Simulation summary

Crystal & Symmetry & System & Theory & Remark & Result & measured \\
\hline
SnSi6C2Ge5 & P1 & neutral Si vacancy (site 2 of 6), 28-atom cell & GFN1-xTB (tight binding) & - & density of states within about 0.4 eV of the Fermi level 0.288 states/eV per atom & - \\
orthorhombic AuCuAl & Ama2 & In-for-Au substitution, 1 in 12 & optPBE-vdW & - & density of states within about 0.4 eV of the Fermi level 0.242 states/eV per atom & - \\
B20 nickel monosilicide & - & Co-for-Ni substitution, 1 in 16 & DFT (LDA) & doubtful: the average over energy may be far from the value at the Fermi level itself, and can even change the other way & density of states within about 0.4 eV of the Fermi level 0.356 states/eV per atom & - \\
triclinic Ag$_7$Al & P$\bar{1}$ & neutral Ag self-interstitial, 24-atom cell & DFT-r2SCAN & - & density of states within about 0.4 eV of the Fermi level 0.249 states/eV per atom & - \\
tetragonal MgRhCu$_2$ & P4/mmm & neutral N in an interstitial position, 32-atom cell & DFT-r2SCAN & - & density of states within about 0.4 eV of the Fermi level 0.389 states/eV per atom & - \\
L10 CoPt & P4/mmm & - & DFT-PBEsol & - & density of states within about 0.4 eV of the Fermi level 1.186 states/eV per atom; spin polarisation near the Fermi level -53.34 %; largest spin moment on one atom 1.809 μB; energy of mixing from Co and Pt in the Fm-3m structure -86.04 meV/atom & ordered moment 1.7 μB (for Co, on a powder) \\
tetragonal Y$_4$PtIn$_3$ & P4/mmm & Ag-for-Pt substitution, 1 in 4 & DFT-HSE06 & - & density of states within about 0.4 eV of the Fermi level 0.449 states/eV per atom & - \\
monoclinic Rh$_4$Sn$_3$As & Pm & Ni-for-Rh substitution (next to 1 As, 2 Rh and 5 Sn), 1 in 16 & DFT-r2SCAN & - & density of states within about 0.4 eV of the Fermi level 0.398 states/eV per atom & - \\
monoclinic Sc$_3$Ti$_2$TaN$_6$ & C2/m & neutral Sc-on-Ti antisite, 36-atom cell & DFT-PBEsol & - & density of states within about 0.4 eV of the Fermi level 0.293 states/eV per atom & - \\
tetragonal Nb$_5$S$_2$ & I4/mmm & neutral Nb monovacancy (4-fold site), 35-atom cell & DFT-HSE06 & - & density of states within about 0.4 eV of the Fermi level 0.520 states/eV per atom & - \\
cubic Mg$_2$Sc$_6$N & Fm$\bar{3}$m & neutral N monovacancy, 36-atom cell & r²SCAN+D3(BJ)-ATM & - & density of states within about 0.4 eV of the Fermi level 1.080 states/eV per atom & - \\
hexagonal YPd$_2$Al$_3$ & P6/mmm & Cd-for-Al substitution, 1 in 18 & DFT-r2SCAN & - & density of states within about 0.4 eV of the Fermi level 0.408 states/eV per atom & - \\
Rh5Ge7 & I4mm & - & r²SCAN+SOC & - & density of states within about 0.4 eV of the Fermi level 0.395 states/eV per atom & - \\
CaF2-type platinum dialuminide & - & As-for-Pt substitution, 1 in 16 & DFT-PBEsol & - & density of states within about 0.4 eV of the Fermi level 0.364 states/eV per atom & - \\
Sr3MgN & R-3m & P substituting for N, 1 in 7 & r²SCAN-L & - & density of states within about 0.4 eV of the Fermi level 0.800 states/eV per atom & - \\
tetragonal Ta$_3$Mo$_3$C$_4$ & P4mm & neutral Mo monovacancy (site 1 of 3), 40-atom cell & DFT-PBEsol & - & density of states within about 0.4 eV of the Fermi level 0.511 states/eV per atom & - \\
cubic ZrCd$_3$ & Pm$\bar{3}$m & neutral Cd-on-Zr antisite, 32-atom cell & DFT (LDA) & - & density of states within about 0.4 eV of the Fermi level 0.703 states/eV per atom & - \\
cubic silver arsenate (Ag$_3$AsO$_4$) & P$\bar{4}$3n & - & r²SCAN+SOC & doubtful: the average over energy may be far from the value at the Fermi level itself, and can even change the other way & density of states within about 0.4 eV of the Fermi level 0.238 states/eV per atom & - \\
monoclinic Ca$_3$Ag$_2$Al$_9$ & C2/m & neutral Ca self-interstitial, 28-atom cell & HISS & - & density of states within about 0.4 eV of the Fermi level 0.270 states/eV per atom & - \\
brownmillerite-type Ca$_2$MnAlO$_5$ & - & N-for-O substitution (next to 2 Al), 1 in 20 & r²SCAN+rVV10 & - & density of states within about 0.4 eV of the Fermi level 0.075 states/eV per atom; spin polarisation near the Fermi level 99.94 %; net spin moment of the cell 15 μB; largest spin moment on one atom 3.335 μB & - \\
Ti2Ru & I4/mmm & Ta substituting for Ti, 1 in 18 & DFT-HSE06 & - & density of states within about 0.4 eV of the Fermi level 0.687 states/eV per atom & - \\
tetragonal Fe$_8$Al & I4/mmm & neutral H in an interstitial position, 27-atom cell & DFT-HSE06 & - & density of states within about 0.4 eV of the Fermi level 0.347 states/eV per atom; spin polarisation near the Fermi level -45.42 %; net spin moment of the cell 66.59 μB; largest spin moment on one atom 3.016 μB & - \\
TiHfTaSe6 & P1 & - & HISS & - & density of states within about 0.4 eV of the Fermi level 0.286 states/eV per atom & - \\
hexagonal ditungsten trinitride & - & Nb-for-W substitution, 1 in 16 & MS-PBEl & - & density of states within about 0.4 eV of the Fermi level 0.368 states/eV per atom & - \\